CO2 phase III, at 2 GPa / HSE06+D3 / longest C bond length in the first coordination shell: 1.161 Å
rhombohedral Al7NP6 [R3m, no. 160] / vdW-DF2 (remark: doubtful: it includes the strain energy of another functional's geometry) / formation energy from the elements: -0.82 eV atom⁻¹
trigonal lanthanum titanium aluminum oxide La3TiAl2O9 [P-3m1, no. 164], at 12 GPa / r²SCAN / calculated band gap Eg: 0.00 eV
orthorhombic B3AlAs4 [Amm2, no. 38] / B3LYP / calculated band gap Eg: 1.86 eV
triclinic C4H5I3O3 [P-1, no. 2], at 6 GPa / N12-SX / calculated band gap Eg: 2.56 eV
monoclinic zirconium sulfide ZrS3 [P21/m, no. 11], +2.25% shear strain between [001] and [010] / HSE06+D3 / calculated minimum direct band gap: 2.035 eV / directional harmonic mean hole mass ⟨1/mh*⟩⁻¹: 0.714 m0 / ΔE vs. the undeformed cell: 0.349 meV per atom / shear stress component: 0.231 GPa; vs observed: unstrained ZrS3 (P21/m): hole mass 0.49 m_e (along a, nano-ARPES); unstrained ZrS3 (ZrSe3 type, P21/m): smallest direct gap 2.57 eV (single crystal, E perpendicular to b, optical absorption)
KTaO3 [Pm-3m], +1% biaxial strain in the (110) plane / PBEsol / me*: 0.39 m0; vs observed: unstrained KTaO3 (perovskite, Pm-3m): electron mass 0.8 m_e (density-of-states, Seebeck coefficient)
orthorhombic Nb-V-Pd-In compound Nb2V2PdIn [Cmm2, no. 35] / r²SCAN / volume: 16.4 Å³ per atom
rhombohedral SiNH6F [R3m, no. 160] / HSE06+D3 / calculated band gap Eg: 6.64 eV
hexagonal SiO2 [P6322, no. 182], -2% uniaxial strain along [1-100] / PBEsol / volume: 15.7 Å³ per atom; vs observed: unstrained SiO2 (P3121): volume 12.58 Å³/atom (diffraction)
tetragonal barium zinc antimonide BaZnSb2 [I4/mmm, no. 139] / PBEsol / near-Fermi-level density of states (DOS, window half-width ≈ 0.2 eV): 0.198 states/eV per atom
tetragonal strontium cadmium fluoride SrCdF4 [I41/a, no. 88], on the lattice of SrZnF4 / HSE06 / calculated minimum direct band gap: 6.535 eV
orthorhombic V-Fe-Ga compound V3Fe4Ga [Pmmm, no. 47] / PBEsol / frequency of the lowest Γ-point optical mode (negative values denote imaginary frequencies): 122.5 cm^-1
C4Cl3CoO4Ge [R3], at 1.5 GPa / r²SCAN+D3(BJ) (remark: without LO-TO splitting) / highest optical phonon frequency at Γ: 2179 cm^-1
rhombohedral MgB2GeO6 [R-3, no. 148] / GW (G0W0@r²SCAN) / calculated band gap Eg: 7.66 eV
orthorhombic strontium bismuth sulfide Sr2Bi2S7 [Imma, no. 74] / HLE17 / near-Fermi-level density of states (DOS, window half-width ≈ 0.4 eV): 0.268 states/eV per atom
Pd4CuIn5 [P3m1], +1% biaxial strain in the (0001) plane / LDA / near-Fermi-level density of states (DOS, window half-width ≈ 0.2 eV): 0.439 states/eV per atom
rhombohedral rubidium lanthanum sulfide RbLaS2 [R-3m, no. 166] / PBEsol / calculated band gap Eg: 2.50 eV; vs observed: RbLaS2 (R-3m): band gap 3.84 eV (doped, band edge in photoluminescence excitation)
tetragonal La-Y-Bi compound LaYBi2 [P4/mmm, no. 123] / PBEsol / average band velocity magnitude at EF: 5.105 10⁵ m/s
monoclinic Cu4BeZnGe2Se6Te2 [Pm, no. 6], +0.8% biaxial strain in the (001) plane / HSE06 / calculated minimum direct band gap: 0.458 eV
CaCd2S3 [C2/m] / PBEsol / directional harmonic mean hole mass ⟨1/mh*⟩⁻¹: 0.473 m0 / shear modulus (VRH average): 34.13 GPa / aggregate Young's modulus Y (VRH): 88.87 GPa / Poisson's ratio (Voigt–Reuss–Hill average): 0.302 / longitudinal wave velocity of the polycrystalline aggregate: 4.974 km/s
tetragonal potassium cadmium indium sulfide KCd2InS4 [I-42m, no. 121] / HSE06 / calculated band gap Eg: 2.32 eV
WPb3S4Se4 [R3m], on the lattice of WSn3S4Se4 / HSE06 / calculated band gap Eg: 0.00 eV
monoclinic cobalt titanium rhodium selenide CoTiRhSe4 [Cm, no. 8] / PBEsol+DMFT / largest long-lived d-shell local moment in the paramagnetic state: 1.629 Bohr magnetons / max. instantaneous d moment: 1.843 Bohr magnetons
monoclinic strontium iron copper oxide Sr2FeCuO4 [C2/m, no. 12], at 4.5 GPa / r²SCAN+rVV10 / calculated minimum direct band gap: 1.030 eV
rhombohedral Ge4Si3C [R3m, no. 160], +3% biaxial strain in the (11-20) plane / v2-sregTM / near-Fermi-level density of states (DOS, window half-width ≈ 0.2 eV): 0.061 states/eV per atom
L12 PtCu3, +1.5% uniaxial strain along [110] / MEAM (force field) / volume: 12.8 Å³ per atom
orthorhombic magnesium zirconium nitride MgZr4N5 [Immm, no. 71], +3% biaxial strain in the (001) plane / r²SCAN / longest Mg bond length in the first coordination shell: 2.335 Å / perpendicular strain ε⊥ along the (001) normal: -1.587 %
Hf3SSe2Te3 [P3m1], -0.8% biaxial strain in the (0001) plane / OFR2 / near-Fermi-level density of states (DOS, window half-width ≈ 0.2 eV): 0.200 states/eV per atom
Ba3Ge4 [Cmmm], -1.5% biaxial strain in the (001) plane / r²SCAN / volume: 31.0 Å³ per atom; vs observed: unstrained Ba3Ge4 (Cmmm): volume 31.12 Å³/atom (diffraction)
MnAu4CuGa2 [P4/mmm], on the lattice of MnRh4CuGa2 / PBEsol (remark: doubtful) / E_MCA (positive: easy axis, negative: easy plane): 0.183 meV per atom / magnetocrystalline anisotropy energy density (positive for an easy axis): 2.241 MJ/m³
hexagonal vanadium gallium carbide V2GaC [P63/mmc, no. 194], -2.4% biaxial strain in the (10-10) plane / r²SCAN / volume: 11.4 Å³ per atom